[GW (G0W0@PBE)] SiH in P-3m1, #164: computed Eg = 3.00 eV
[EAM (force field)] sigma-Ta2Al, +0.5% uniaxial strain parallel to [110]: ΔE vs. the undeformed cell = 0.193 meV atom⁻¹, σ (uniaxial, tension positive) = 0.671 GPa
[PBE] NaAgSc2Te4 in P4/mmm: density of electronic states g(E) within roughly 0.2 eV on either side of the Fermi level = 0.268 states/eV per atom, G_Hill = 23.56 GPa, Young's modulus E in the Hill approximation = 61.28 GPa, elastic stiffness coefficient c11 = 97.58 GPa, elastic stiffness coefficient c12 = 21.07 GPa, elastic stiffness coefficient c13 = 28.94 GPa
[r2SCAN] TiVO4 in Pnc2, #30: maximum first-shell V–neighbour separation r_max = 2.010 angstrom
[HSE06] CdLiBi in P4/nmm, #129, lattice fixed to that of MgLiBi: computed Eg = 0.00 eV
[PBEsol] beryllium sulfide (BeS) in Fm-3m, #225: V/N = 12.1 Å³ per atom
[LDA] TaCoCuAl in Pmm2, #25: formation energy per atom = -0.08 eV atom⁻¹
[r2SCAN] cubic BaFeO3: net magnetization = 0.80 μB per atom [measured: saturation moment per atom 0.7 μB (cubic perovskite, powder, in a saturating field, magnetisation)]
[PBE+D3(BJ)] ordered GaSe0.5S0.5 in P63mc, #186, -1% uniaxial strain parallel to [1-100]: directional harmonic mean hole mass ⟨1/mh*⟩⁻¹ = 0.330 m₀, ΔE vs. the undeformed cell = 0.759 meV atom⁻¹, σ (uniaxial, tension positive) = -0.935 GPa
[Tersoff (force field)] 3C-silicon carbide in F-43m, #216, (001) plane strained biaxially by -0.5%: V/N = 10.3 Å³ per atom [measured: unstrained SiC (F-43m): volume 10.35 Å³/atom (diffraction)]
[PBEsol] MoCoSi in F-43m: mass density = 7.338 g/cm^3, avg. NN distance rNN = 2.378 angstrom, a-axis length = 5.492 angstrom, average Mo-site bond length (4 nearest neighbors) = 2.378 angstrom
[HSE06@PBE] Na2In2GeS6 in Cc, +0.75% uniaxial strain along [100]: computed Eg = 3.23 eV [measured: unstrained Na2In2GeS6 (Cc): band gap 3.17 eV (powder, 298 K, UV-vis diffuse reflectance)]
[PBEsol] HfNbTi2O8 in Cm, #8: minimum first-shell coordination distance d_min of Hf = 1.979 angstrom, maximum first-shell Hf–neighbour separation r_max = 2.247 angstrom
[HSE06@PBE] ordered Mg0.25Zn0.75O in Pmm2, #25, P = 5 GPa: computed Eg = 3.10 eV [measured: Mg0.25Zn0.75O (alloy, wurtzite, P63mc): band gap 3.8 eV (film, 300 K, optical absorption)]
[PBEsol] YHfC2 in R-3m: DOS(EF) = 0.476 states/eV per atom, Fermi-surface average of vF = 6.015 10⁵ m/s, G_Hill = 116.1 GPa, Young's modulus E in the Hill approximation = 287.4 GPa, elastic stiffness coefficient c11 = 325.7 GPa, elastic stiffness coefficient c12 = 102.3 GPa
[LAK] K2AuScCl6 in Fm-3m: directional harmonic mean hole mass ⟨1/mh*⟩⁻¹ = 0.899 m₀